With rVV10, we obtain for ordered SnS₀.₅Te₀.₂₅Se₀.₂₅ (Pm, no. 6) ((001) biaxial strain, ε = +1.2%) an average volume per atom of 30 Å³/atom. Calculations on antimony sulfide bromide (Pnma, no. 62) with r2SCAN+D3(BJ) yield a mh* (harmonic average over directions) of 0.747 m0. Calculations on Ta₅HfC₆ (P-3m1, no. 164) with PBEsol yield a ΔEf of -0.7 eV atom⁻¹. With PBE, we obtain for Hf₂BiLiO₆ (I-42m, no. 121) (P = 16 GPa) a me* of 0.41 m0. With MACE-MPA-0+D3(BJ) (machine-learned potential), we obtain for Mg3Sb2 (P-3m1) (-1.5% biaxial strain in the (0001) plane) an average volume per atom of 25 Å³/atom. Measurements on unstrained Mg3Sb2 (P-3m1) find a volume of 26.18 Å³/atom (diffraction). Calculations on PdCo₄ (Cmcm, no. 63) with PBE yield a net spin moment of 1.5 μB/atom. With PBEsol, we obtain for ScGaAl2O6 (R3) a ΔEf of -2.9 eV atom⁻¹. Calculations on AuCoGe₂ (Pmn2₁, no. 31) ([100] axis strained by -4.5%, remaining dimensions unchanged) with PBE yield a density of states N(E) averaged over approximately EF ± 0.2 eV of 0.378 states/eV per atom, an energy relative to the unstrained structure of 17.36 meV per atom and an applied uniaxial stress (σ > 0 for tension) of -7.633 GPa. Calculations on WZrLi₂O₆ (P4/m, no. 83) with PBE+U yield an average volume per atom of 12 Å³/atom. With PET-OMat-S (machine-learned potential), we obtain for Mo2NbGe6 (C222) a ΔEf of -0.2 eV atom⁻¹. Calculations on NiAgCu4 (Cm) with LDA yield a density of states N(E) averaged over approximately EF ± 0.2 eV of 0.416 states/eV per atom. Calculations on ordered ZnSe₀.₄Te₀.₆ (R3m, no. 160) with PBEsol yield an average volume per atom of 26 Å³/atom. With PBEsol, we obtain for tungsten dinitride (P6₃/mmc, no. 194) (uniaxial strain ε = +2.4% along [0001]) (remark: without LO-TO splitting) a maximum zone-center phonon frequency (no LO-TO splitting) of 1055 cm⁻¹. Calculations on Zn₄Mg₃O₇ (R3m, no. 160) (R3m configuration, 29% heteroatomic pairs) with rigid-ion Morse (force field) (remark: without LO-TO splitting) yield a maximum zone-center phonon frequency (no LO-TO splitting) of 715 cm⁻¹. With PBEsol, we obtain for Ru₅Re₃ (Pmm2, no. 25) a density of states N(E) averaged over approximately EF ± 0.2 eV of 0.747 states/eV per atom. With PW91, we obtain for B2 CdAg (remark: without LO-TO splitting) a maximum zone-center phonon frequency (no LO-TO splitting) of 141 cm⁻¹. Calculations on Ni₃Co₂Si₁₀ (Immm, no. 71) (uniaxial strain ε = +2.4% along [010]) with GFN1-xTB (tight binding) yield an average volume per atom of 14 Å³/atom. With PBE, we obtain for AlHfCaSrO₆ (F-43m, no. 216) ((001) biaxial strain, ε = -1.5%) an average volume per atom of 12 Å³/atom. Calculations on zircon-type calcium chromate(VI) (+1.5% biaxial strain in (001), no Poisson relaxation) with PET-OMat-S (machine-learned potential) yield an energy relative to the unstrained structure of 2.609 meV per atom and a mean biaxial stress (tension positive) of 1.853 GPa. Calculations on PdNiGe₂ (P2₁/m, no. 11) with SevenNet-0 (machine-learned potential) yield an average volume per atom of 15 Å³/atom. Calculations on Hf3Zr2Se10 (P-3m1) (-0.5% biaxial strain in the (0001) plane) with HSE06@PBE yield a calculated VBM–CBM gap of 0.9 eV. With r2SCAN, we obtain for Zr₂HfPb₃O₉ (Cmmm, no. 65) (remark: doubtful: it includes the strain energy of another functional's geometry) a ΔEf of -2.8 eV atom⁻¹. With PBE, we obtain for ordered BeS₀.₈Te₀.₂ (I-4m2, no. 119) an average volume per atom of 16 Å³/atom. Calculations on K2TiWO6 (Amm2) with PBEsol yield a calculated VBM–CBM gap of 0.2 eV.